Q: What does PET-OMat-S (machine-learned potential) give for TbRu2B2 in I4/mmm (-0.5% uniaxial strain along [110]) (remark: without LO-TO splitting)?
A: The highest optical phonon frequency at Γ is 574 cm⁻¹.

Task: estimate the GGA-PBEsol result for ordered AlAs0.25Sb0.75 in Pmm2, No. 25 (remark: without LO-TO splitting).
Answer: highest optical phonon frequency at Γ 347 cm⁻¹

Q: What does GGA-PBEsol give for Ba2ZnO2Br2 in C2/m, No. 12 (on the lattice of Sr2ZnO2Br2) (remark: without LO-TO splitting)?
A: The highest optical phonon frequency at Γ is 718 cm⁻¹.

Q: What does PET-OMat-S (machine-learned potential) give for PtSi4C4Sn in P3m1, No. 156 (+1% biaxial strain in the (11-20) plane) (remark: without LO-TO splitting)?
A: The highest optical phonon frequency at Γ is 852 cm⁻¹.

Task: estimate the rVV10 result for GeSb2S4 in R-3m (remark: without LO-TO splitting).
Answer: highest optical phonon frequency at Γ 271 cm⁻¹

Q: What does GGA-PBEsol give for Ni3Zn in P4/mmm, No. 123 (remark: without LO-TO splitting)?
A: The highest optical phonon frequency at Γ is 287 cm⁻¹.

Q: What does PET-OMAD-S (machine-learned potential) give for BaMg4O5 in C2/m, No. 12 (remark: without LO-TO splitting)?
A: The highest optical phonon frequency at Γ is 641 cm⁻¹.

Task: estimate the optPBE-vdW result for NbRh in Pm-3m, No. 221 (on the lattice of MnRh) (remark: without LO-TO splitting).
Answer: highest optical phonon frequency at Γ 156 cm⁻¹

Q: What does GGA-PBEsol give for Cs2PdSe2 in Immm, No. 71 (remark: without LO-TO splitting)?
A: The highest optical phonon frequency at Γ is 233 cm⁻¹.

Q: What does GGA-PBEsol give for SrInAlGe2 in P3m1, No. 156 (remark: without LO-TO splitting)?
A: The highest optical phonon frequency at Γ is 262 cm⁻¹.

Task: estimate the r²SCAN result for α-cristobalite GeO2 (+0.75% uniaxial strain along [100]) (remark: without LO-TO splitting).
Answer: highest optical phonon frequency at Γ 950 cm⁻¹
Measurements on unstrained GeO2 (rutile-type, P42/mnm) find a highest zone-centre phonon of 873 cm⁻¹ (300 K, micro-Raman spectroscopy).

Q: What does HSE give for Zn4SeSPo2 in I-4 (+2% uniaxial strain along [110]) (remark: without LO-TO splitting)?
A: The highest optical phonon frequency at Γ is 272 cm⁻¹.